With DD-r2SCANH, we obtain for neutral antisite Hg on the Cd sublattice (site 1 of 2) in Cd₂HgZn₃Se₆ (#8) (36-atom supercell) a computed widest gap in the density of states around EF of 1.711 eV and a computed E_LUMO − E_HOMO of 1.711 eV.
With HSE06, we obtain for a Ge-for-Al substitution in Sc₃AlN₄ (#10) (on 1 of 4 sublattice sites) a computed widest gap in the density of states around EF of 1.301 eV and a computed E_LUMO − E_HOMO of 0.000 eV.
With HSE06, we obtain for a Rh-for-P substitution in chalcopyrite-type CuPN₂ (x_Rh = 25%) a computed widest gap in the density of states around EF of 1.141 eV and a computed E_LUMO − E_HOMO of 0.984 eV.
Calculations on a Cd-for-W substitution (site 2 of 2) in monoclinic WO₃ (#14) (on 1 of 8 sublattice sites) with M05 yield a computed widest gap in the density of states around EF of 2.387 eV, a computed E_LUMO − E_HOMO of 2.387 eV, a net μ_spin per cell of 2 μB and a largest local spin magnetic moment μ_spin of 1.237 μB. Experiment gives undoped WO3 (P21/c) a band gap of 2.75 eV (crystalline).
Calculations on a Na-for-Ba substitution (site 1 of 2) in KBa₂TlI₆ (#146) (on 1 of 8 sublattice sites) with HSE06 yield a computed widest gap in the density of states around EF of 3.876 eV, a computed E_LUMO − E_HOMO of 0.644 eV, a net μ_spin per cell of 1 μB and a largest local spin magnetic moment μ_spin of 0.254 μB.
With HSE06, we obtain for AgIn₃P₂Te₂ (#115) (remark: doubtful: differences from other cells or methods may come from unequal k-meshes, smearings or other settings) a computed widest gap in the density of states around EF of 0.765 eV.
Calculations on a neutral Cu interstitial in VB2F8 (C2/m) (33-atom cell) with HISS yield a computed widest gap in the density of states around EF of 2.925 eV, a computed E_LUMO − E_HOMO of 2.925 eV, a net μ_spin per cell of 10 μB and a largest local spin magnetic moment μ_spin of 2.693 μB.
Calculations on neutral F at an interstitial site in Mg₂CuAs₂O₈ (#2) (26-atom supercell) with r²SCAN (remark: doubtful) yield a computed widest gap in the density of states around EF of 1.813 eV.
With HSE06, we obtain for a Sn-for-S substitution in chalcopyrite AgAlS₂ (#122) (x_Sn = 5%) a computed widest gap in the density of states around EF of 0.877 eV and a computed E_LUMO − E_HOMO of 0.830 eV. As measured, undoped AgAlS2 (I-42d) has a band gap of 3.13 eV (single crystal, room-temperature gap).
Calculations on BaAg₂TiF₈ (#10) with DD-r2SCANH yield a computed widest gap in the density of states around EF of 5.955 eV and a computed E_LUMO − E_HOMO of 5.955 eV.
Calculations on Rb₃KAu₂Sb₂ (#6) with HSE06 yield a computed widest gap in the density of states around EF of 1.597 eV and a computed E_LUMO − E_HOMO of 1.597 eV.
Calculations on Ag2CO3 (P21/m) with HSE06 yield a computed widest gap in the density of states around EF of 1.899 eV and a computed E_LUMO − E_HOMO of 1.899 eV. As measured, it has a band gap of 2.5 eV (monoclinic).